First-principles data

[rev-vdW-DF2] hexagonal TaW3Se8 (P-6m2, No. 187), -1.6% biaxial strain in the (0001) plane: volume per atom = 20 Å³ per atom
[PBEsol] trigonal Mg3Cd2ZnS6 (P3m1, No. 156): unit-cell edge length a = 4.012 Å, cell length c = 19.57 Å, density ρ = 3.380 g/cm³, mean nearest-neighbour (NN) spacing = 2.435 Å
[rVV10] tetragonal CaB2S4 (I4/m, No. 87) (remark: doubtful: it includes the strain energy of another functional's geometry): ΔEf = -1.0 eV atom⁻¹
[BLYP] Ca2Ag (P-62m) (remark: doubtful: it includes the strain energy of another functional's geometry): ΔEf = -0.4 eV atom⁻¹
[HSE06+D3(BJ)] monoclinic C20H8Cl4N2 (P21/c, No. 14), at 2 GPa: computed electronic band gap = 0.8 eV
[SCAN] cubic cesium lead bromide, +1% uniaxial strain along [110], other dimensions held: directionally averaged hole effective mass (harmonic mean) = 0.170 m₀, E_strained − E_unstrained = -0.165 meV/atom, applied uniaxial stress (σ > 0 for tension) = 0.325 GPa [expt.: unstrained CsPbBr3 (Pnma): hole mass 0.24 m_e (single crystal, angle-resolved photoelectron spectroscopy)]
[TPSS] Pb2CdSnTe4 (R3m) (remark: doubtful: it includes the strain energy of another functional's geometry): ΔEf = -0.4 eV atom⁻¹
[PET-OMAD-S (machine-learned potential)] tetragonal KGaS2 (potassium thiogallate) (I-42d, No. 122) (remark: without LO-TO splitting): highest optical phonon frequency at Γ = 366 1/cm
[r2SCAN] Sn2GeSi5 (Amm2): unit-cell edge length a = 4.061 Å, b lattice parameter = 8.117 Å, cell length c = 11.55 Å, density ρ = 3.928 g/cm³, mean nearest-neighbour (NN) spacing = 2.448 Å
[PET-MAD-S 1.6 (machine-learned potential)] monoclinic BeCd2Te2Se (Cm, No. 8) (remark: without LO-TO splitting): highest optical phonon frequency at Γ = 478 1/cm
[WC] rhombohedral ordered Hg0.2Zn0.8Te (R3m, No. 160), -1% uniaxial strain along [0001]: directionally averaged hole effective mass (harmonic mean) = 0.173 m₀
[HSE12s] orthorhombic Ag3AlS4 (Amm2, No. 38) (remark: doubtful: it includes the strain energy of another functional's geometry): energy per atom referenced to the I-42m atomic arrangement = 10.47 meV/atom